According to SevenNet-0 (machine-learned potential), ordered Sn0.25Ge0.25Si0.5O2 (space group P2/m, No. 10) (uniaxially strained by +3% along [010]) has a volume of 9.6 Å³ per atom.
At the rigid-ion Morse (force field) level, Al4SnO8 (space group C2/m, No. 12) (ε_biax = +1.5% in the (001) plane) shows a volume of 10.4 Å³ per atom.
According to PBEsol, AlSbP2Br2 (space group P2/m, No. 10) (under an applied pressure of 4 GPa) has a volume of 21.5 Å³ per atom.
At the PET-OMat-S (machine-learned potential) level, Co2GeWO7 (space group Cm, No. 8) shows a volume of 13.2 Å³ per atom.
According to MACE-MPA-0 (machine-learned potential), CaLa2NbO6 (space group P21/c, No. 14) has a volume of 14.4 Å³ per atom.
As measured, unstrained SrTiO3 (Pm-3m) has a volume of 11.85 Å³/atom (diffraction). At the MACE-MPA-0 (machine-learned potential) level, SrTiO3 (space group Amm2, No. 38) (ε_biax = +2% in the (010) plane) shows a volume of 12.7 Å³ per atom.
According to SCAN, InAlAsBi (space group R3m) has a volume of 30.0 Å³ per atom.
At the PET-OMat-S+D3(BJ) (machine-learned potential) level, ordered SnPtS3.5Se0.5 (space group P3m1, No. 156) shows a volume of 20.0 Å³ per atom.